First-principles data

When CrB2 (P6/mmm) is measured, the ordered moment is 0.5 μB (for Cr, in a cycloidal order, by neutron scattering, on a very thin sample). According to DFT-r2SCAN, AlB2-type chromium diboride in P6/mmm (+2.25% (11-20) biaxial strain) has a near-Fermi-level density of states (DOS, window half-width ≈ 0.2 eV) of 0.380 states/eV per atom, a mean Fermi velocity ⟨vF⟩ of 3.381 10⁵ m/s, a degree of spin polarisation around EF of 63.95 %, a largest local spin magnetic moment μ_spin of 2.175 Bohr magnetons, an energy difference ΔE with respect to the unstrained lattice of 12.95 meV atom⁻¹ and a direction-averaged in-plane stress σip (positive for tension) of 11.43 GPa.
At the r2SCAN-L level, CaZn2In in Fm-3m shows a near-Fermi-level density of states (DOS, window half-width ≈ 0.2 eV) of 0.331 states/eV per atom.
According to DFT (LDA), TaNbSi3C5 in P3m1 (at 4.5 GPa) (remark: doubtful: the average over energy may be far from the value at the Fermi level itself, and can even change the other way) has a near-Fermi-level density of states (DOS, window half-width ≈ 0.2 eV) of 0.355 states/eV per atom.
At the PBEsol+SOC level, Nb5Fe in P4/mmm shows a near-Fermi-level density of states (DOS, window half-width ≈ 0.2 eV) of 1.010 states/eV per atom, a largest local spin magnetic moment μ_spin of 1.186 Bohr magnetons and a maximum absolute m_orb over all atomic sites of 0.033 Bohr magnetons.
At the DFT (LDA) level, ZrVSi in P4/nmm shows a near-Fermi-level density of states (DOS, window half-width ≈ 0.2 eV) of 0.474 states/eV per atom.
According to HSEsol, YZrIr2Al in I-4m2 has a near-Fermi-level density of states (DOS, window half-width ≈ 0.2 eV) of 0.583 states/eV per atom.
At the DFT (LDA) level, Ba2ZnSi in R3m shows a near-Fermi-level density of states (DOS, window half-width ≈ 0.2 eV) of 0.697 states/eV per atom and a mean Fermi velocity ⟨vF⟩ of 2.840 10⁵ m/s.
At the DFT-r2SCAN level, Ba2Fe2OSe2F2 in I4/mmm shows a near-Fermi-level density of states (DOS, window half-width ≈ 0.2 eV) of 0.235 states/eV per atom, a degree of spin polarisation around EF of -99.98 % and a largest local spin magnetic moment μ_spin of 3.468 Bohr magnetons.
At the LDA (VWN) level, zirconium disilicide in P6222 shows a near-Fermi-level density of states (DOS, window half-width ≈ 0.2 eV) of 0.468 states/eV per atom.
According to DFT-r2SCAN, Ta2W2Co in I4/mmm (remark: not the ground state) has a near-Fermi-level density of states (DOS, window half-width ≈ 0.2 eV) of 0.477 states/eV per atom, a degree of spin polarisation around EF of 43.02 % and a largest local spin magnetic moment μ_spin of 1.697 Bohr magnetons.
According to MS2, ZrMoS3Te in P3m1 has a near-Fermi-level density of states (DOS, window half-width ≈ 0.2 eV) of 0.437 states/eV per atom, a degree of spin polarisation around EF of 47.44 % and a largest local spin magnetic moment μ_spin of 0.363 Bohr magnetons.
At the DFT-HSE06 level, LaNi2P2 in I4/mmm shows a near-Fermi-level density of states (DOS, window half-width ≈ 0.2 eV) of 0.280 states/eV per atom.
At the DFT-HSE06 level, ordered HgSi0.25Ge0.75 in R3m shows a near-Fermi-level density of states (DOS, window half-width ≈ 0.2 eV) of 0.365 states/eV per atom.
According to revTPSS, CsCu4S3 in P4/mmm (remark: doubtful: the average over energy may be far from the value at the Fermi level itself, and can even change the other way) has a near-Fermi-level density of states (DOS, window half-width ≈ 0.2 eV) of 0.524 states/eV per atom.
According to DFT-PBEsol, NbAsS in Immm (+3% uniaxial strain along [001], other dimensions held) has a near-Fermi-level density of states (DOS, window half-width ≈ 0.2 eV) of 0.763 states/eV per atom, an energy difference ΔE with respect to the unstrained lattice of 10.09 meV atom⁻¹ and an applied uniaxial stress (σ > 0 for tension) of 6.108 GPa.
At the DFT-r2SCAN level, PtCd3 in P4/mmm (on the lattice of PtAu3) shows a near-Fermi-level density of states (DOS, window half-width ≈ 0.2 eV) of 0.303 states/eV per atom.
At the DFT (LDA) level, TaIr in Pnma shows a near-Fermi-level density of states (DOS, window half-width ≈ 0.2 eV) of 0.475 states/eV per atom.
According to DFT (LDA), Ga3AlN3As in P3m1 (shear strain of +1.2% between the [1-100] and [11-20] directions) has a near-Fermi-level density of states (DOS, window half-width ≈ 0.2 eV) of 0.133 states/eV per atom, an energy difference ΔE with respect to the unstrained lattice of 0.534 meV atom⁻¹ and a σ_shear of 1.061 GPa.
According to SOGGA11, HfMoSi2C4 in P3m1 (+2% (0001) biaxial strain) (remark: doubtful: the average over energy may be far from the value at the Fermi level itself, and can even change the other way) has a near-Fermi-level density of states (DOS, window half-width ≈ 0.2 eV) of 0.326 states/eV per atom.
At the r2SCAN+SOC level, Sc2AlSiGe in Imm2 shows a near-Fermi-level density of states (DOS, window half-width ≈ 0.2 eV) of 0.462 states/eV per atom.
According to r2SCAN+rVV10, ZrHf2TaN4 in P2/m has a near-Fermi-level density of states (DOS, window half-width ≈ 0.2 eV) of 0.342 states/eV per atom.
At the r2SCAN+D3(BJ) level, Nb5W in C2/m shows a near-Fermi-level density of states (DOS, window half-width ≈ 0.2 eV) of 1.163 states/eV per atom.
At the DFT-PBEsol level, NbNi2 in P6/mmm (keeping the MoNi2 lattice) shows a near-Fermi-level density of states (DOS, window half-width ≈ 0.2 eV) of 1.214 states/eV per atom, a mean Fermi velocity ⟨vF⟩ of 3.497 10⁵ m/s and a largest local spin magnetic moment μ_spin of 0.000 Bohr magnetons.
At the DFT-r2SCAN level, GeSiC in P3m1 (-3% axial strain along [0001] at fixed cross-section) shows a near-Fermi-level density of states (DOS, window half-width ≈ 0.2 eV) of 0.165 states/eV per atom, an energy difference ΔE with respect to the unstrained lattice of 13.63 meV atom⁻¹ and an applied uniaxial stress (σ > 0 for tension) of -10.38 GPa.
According to DFT-r2SCAN, MnIrCoGe in F-43m (P = 3 GPa) has a near-Fermi-level density of states (DOS, window half-width ≈ 0.2 eV) of 0.247 states/eV per atom, a mean Fermi velocity ⟨vF⟩ of 6.303 10⁵ m/s, a degree of spin polarisation around EF of 85.35 % and a largest local spin magnetic moment μ_spin of 3.524 Bohr magnetons.
At the rev-vdW-DF2 level, LaAgSb in P-6m2 shows a near-Fermi-level density of states (DOS, window half-width ≈ 0.2 eV) of 0.813 states/eV per atom and a mean Fermi velocity ⟨vF⟩ of 3.228 10⁵ m/s.
According to SCAN, VRh7 in Fm-3m has a near-Fermi-level density of states (DOS, window half-width ≈ 0.2 eV) of 0.888 states/eV per atom.
According to DFT-PBEsol, hcp aluminium has a near-Fermi-level density of states (DOS, window half-width ≈ 0.2 eV) of 0.410 states/eV per atom and a mean Fermi velocity ⟨vF⟩ of 15.08 10⁵ m/s.
According to DFT-r2SCAN, tungsten diarsenide in C2/m (+3% uniaxial strain parallel to [010]) has a near-Fermi-level density of states (DOS, window half-width ≈ 0.2 eV) of 0.413 states/eV per atom, an energy difference ΔE with respect to the unstrained lattice of 8.531 meV atom⁻¹ and an applied uniaxial stress (σ > 0 for tension) of 4.901 GPa.
At the DFT-PBEsol level, ZrNbV2Ge2 in P4mm shows a near-Fermi-level density of states (DOS, window half-width ≈ 0.2 eV) of 0.452 states/eV per atom, a Voigt–Reuss–Hill shear modulus of 67.22 GPa, a VRH Young's modulus of 179.1 GPa, a second-order elastic constant C11 of 225.1 GPa, a second-order elastic constant C12 of 201.9 GPa and a second-order elastic constant C13 of 101.3 GPa.
At the HISS level, V2Al in Cmcm (+3% biaxial strain in the (010) plane, other dimensions held) shows a near-Fermi-level density of states (DOS, window half-width ≈ 0.2 eV) of 0.532 states/eV per atom, an energy difference ΔE with respect to the unstrained lattice of 28.64 meV atom⁻¹ and a direction-averaged in-plane stress σip (positive for tension) of 10.38 GPa.
According to rev-vdW-DF2, SrPt2Zn3 in P6/mmm (shear strain of +1.12% between the [11-20] and [1-100] directions) has a near-Fermi-level density of states (DOS, window half-width ≈ 0.2 eV) of 0.352 states/eV per atom.